Computed values

At the r2SCAN level, YBeC4 in I4_1/amd, #141 shows a formation enthalpy of -0.04 eV atom⁻¹.
According to r2SCAN, Fe3V2O8 in C2/m, #12 has a stabilization energy of the lowest collinear or noncollinear state relative to the ferromagnet of 0.0 meV per magnetic atom.
At the r2SCAN+U level, NiMnF6 in R-3, #148 shows a maximum atomic magnetic moment μ_max of 2.56 μB, a μ_0M_s of 0.64 T and a magnetic energy difference ΔE = E_other − EFM (lowest-energy other order) of 5 meV per magnetic atom. When NiMnF6 (R-3) is measured, the saturation moment per atom is 0.569 μB (LiSbF6 type, 4.2 K, magnetization vs 1/H).
According to PBE, AlVO4 in F-43m has a magnetic moment per atom of 0.00 μB/atom.
According to r2SCAN, NiIr3AlSi3 in R3 has a volume per atom of 13.0 A^3/atom.
At the an independent-particle absorption spectrum (r2SCAN+rVV10, shifted to HSE06's gap) level, ZrSnS3 in Pnma (gap: HSE06, wavelength: 589, thickness: 500) shows a calculated offset of the absorption edge above Eg of 0.33 eV, a refractive index at 589 nm of 3.45 and a birefringence at 589 nm of 0.090.
According to r2SCAN, Fe4CoRh3 in Im-3m has a volume per atom of 13.0 A^3/atom.
According to r2SCAN, BaBe3O4 in P6_322, #182 has a magnetic moment per atom of 0.00 μB/atom.
According to PBE linear response, Heusler Ni2MnSn (transition: Curie) has a linear-response Curie–Weiss temperature ΘCW of 426 K. Measurements on it find a Curie-Weiss temperature of 356 K (for Mn).
According to r2SCAN, ordered In0.25Al0.75As in Pmn2_1, #31 has a density of 4.26 g cm⁻³, an energy above the convex hull of competing phases of 8 meV per atom and a cohesive energy per atom of 3.64 eV atom⁻¹.
At the r2SCAN level, ordered Ba0.5Ca0.5Zn in Pmmn, #59 shows a formation enthalpy of -0.19 eV atom⁻¹.
According to HSE06+D3, MgBrCl in P3m1 has a volume per atom of 23.5 A^3/atom.
According to r2SCAN0, BeCO3 in Pma2 has a calculated band gap of 9.22 eV.
According to r2SCAN+U, CoCO3 in R-3c, #167 has a volume per atom of 9.4 A^3/atom. When it is measured, the volume is 9.37 Å³/atom (diffraction).
According to r2SCAN with independent particles and HSE06's gap, where absorption reaches 1 per μm, LiMg2AlF8 in P312 (gap: HSE06, wavelength: 200, thickness: 500) has a photon energy at which the absorption coefficient reaches 1 μm⁻¹ of 10.12 eV.
According to r2SCAN, Tl2OsBr6 in I4/m, #87 has a formation enthalpy of -0.62 eV atom⁻¹.
At the r2SCAN level, Pd2In3 in P-3m1, #164 shows a density of 9.27 g cm⁻³, an energy above the convex hull of competing phases of -38 meV per atom, a cohesive energy per atom of 3.63 eV atom⁻¹ and a Fermi-level density of states of 0.27 per eV per atom.
According to r2SCAN+rVV10, AgFeCl3 in C222_1, #20 has a magnetic moment per atom of 0.00 μB/atom.
According to r2SCAN+rVV10, Ag3FeCl6 in C2/m, #12 has a formation enthalpy of -0.83 eV atom⁻¹.
According to r2SCAN+rVV10, MnSc2Se4 in Cmmm, #65 has a volume per atom of 22.2 A^3/atom.
According to HSEsol, LaYCu2Te4 in C2/m, #12 has a formation enthalpy of -1.15 eV atom⁻¹.
At the PBE level, TiTa2Co3 in R-3m shows a formation enthalpy of -0.28 eV atom⁻¹.
At the r2SCAN level, AlTi4N3 in P63/mmc shows a density of 4.81 g cm⁻³, an energy above the convex hull of competing phases of -24 meV per atom, a cohesive energy per atom of 6.23 eV atom⁻¹ and a Fermi-level density of states of 0.15 per eV per atom. Experiment gives AlTi4N3 (P63/mmc) a density of 4.7 g/cm³ (413 MAX phase).
At the PBEsol+DMFT at 600 K, paramagnetic level, CoSn(BO3)2 in R-3, #148 (double counting: following, kelvin: 600) shows a calculated energy gap of the paramagnetic state from dynamical mean-field theory of 4.1 eV, a largest long-lived local moment along one axis in paramagnetic DMFT of 2.9 μB and a highest DMFT-calculated instantaneous local moment along the quantization axis of 2.91 μB.
At the r2SCAN+U level, LiMnFeF6 in R3, #146 shows a density of 3.58 g cm⁻³ and an energy above the convex hull of competing phases of 37 meV per atom.
According to r2SCAN+rVV10, K2MgHgCl6 in Fm-3m, #225 has a density of 3.25 g cm⁻³, an energy above the convex hull of competing phases of 67 meV per atom and a cohesive energy per atom of 3.03 eV atom⁻¹.
According to r2SCAN+U, AlV2O5 in Fdd2, #43 has a formation enthalpy of -2.69 eV atom⁻¹.
According to HSE06, YbAsO4 in Cmcm, #63 has a calculated smallest direct gap of 4.37 eV and a density of 6.04 g cm⁻³.
According to r2SCAN+rVV10, Rb3Mo7S14F3 in C2/m, #12 has a volume per atom of 20.7 A^3/atom.
At the r2SCAN+U level, FrFeMo2O8 in Pnma, #62 (remark: the magnetic order is undecided) shows a maximum atomic magnetic moment μ_max of 4.05 μB, a μ_0M_s of 0.00 T and a magnetic energy difference ΔE = E_other − EFM (lowest-energy other order) of -2 meV per magnetic atom.
At the r2SCAN+rVV10 level, K5Cu3Cl9 in I4mm, #107 shows a volume per atom of 24.9 A^3/atom.
At the r2SCAN+U level, Li3FeO4 in I-42m shows a formation enthalpy of -1.68 eV atom⁻¹.